At the HSE06 level, MgScNi (I4mm) (remark: without LO-TO splitting) shows an ω_max(Γ) of 285 cm^-1. According to PBEsol, zinc selenide (ZnSe) has a V/N of 22.3 Å3/atom. In the lab, it shows a volume of 22.55 Å³/atom (diffraction). At the HSE06 level, Ga₃AlAsSb₂P (Pm, #6) shows a density ρ of 4.849 g/cc, an avg. NN distance rNN of 2.466 Å, a unit-cell edge length a of 5.829 Å, a lattice constant b of 4.143 Å, a cell parameter along the c axis of 8.302 Å and a lattice parameter β (conventional cell) of 90.13 deg. At the HSE06 level, Sc₃InN₄ (Pm-3m, #221) (-3% [111] uniaxial strain, lateral dimensions fixed) shows a calculated Eg (direct) of 1.595 eV. At the r2SCAN level, Sr2CaMoO6 (C2/m) (remark: without LO-TO splitting) shows an ω_max(Γ) of 798 cm^-1. At the PBEsol level, Ti5Ta (P-1) (remark: without LO-TO splitting) shows an ω_max(Γ) of 229 cm^-1. According to vdW-DF-cx, Cd₃GeI₈ (R-3m, #166) has a lowest optical-branch frequency at the BZ center (negative for an imaginary mode) of 36.94 cm^-1. At the PET-MAD-S 1.6+D3(BJ) (machine-learned potential) level, Na₄RaP₂ (R-3m, #166) (uniaxial [1-100] strain of -1%) shows a V/N of 25.5 Å3/atom.